[AM05] Ga5AsSe4 (Immm): density of states within about 0.2 eV of the Fermi level = 0.294 states/eV per atom
[r2SCAN+D3(BJ)] Nb2Sn3S10 (C2/m), [010]–[100] shear strain: +3%: energy relative to the unstrained cell = 1.484 meV/atom, shear stress = 1.282 GPa
[DFT-HSE06] HfV3O6 (R-3), fixed HfNb3O6 cell: net moment = 0.6 μB per atom
[DFT-r2SCAN] Ti2TaNbC3 (Cm): density of states within about 0.2 eV of the Fermi level = 0.334 states/eV per atom
[DFT-r2SCAN] NiO (Fm-3m), +1.6% biaxial strain in the (001) plane, other dimensions held (remark: not the ground state): largest spin moment on one atom = 1.697 μB, energy relative to the unstrained cell = 6.838 meV/atom, mean in-plane stress, positive in tension = 7.457 GPa [observed: unstrained NiO (Fm-3m): ordered moment = 2.2 μB (for Ni, 300 K, magnetic X-ray scattering)]
[MACE-MPA-0 (machine-learned potential)] Sc4S2SeTe3 (Imm2): energy of formation = -1.1 eV per atom
[DFT-HSE06] ordered Ga0.5Al0.5P0.25As0.75 (P3m1), ε_[0001] = +2%, uniaxial: calculated smallest direct gap = 1.816 eV, hole mass (harmonic mean over directions) = 0.225 m_e, energy relative to the unstrained cell = 4.205 meV/atom, uniaxial stress, positive in tension = 3.005 GPa
[DFT-PBEsol] V2Ga3Si (Fdd2): density of states within about 0.4 eV of the Fermi level = 0.714 states/eV per atom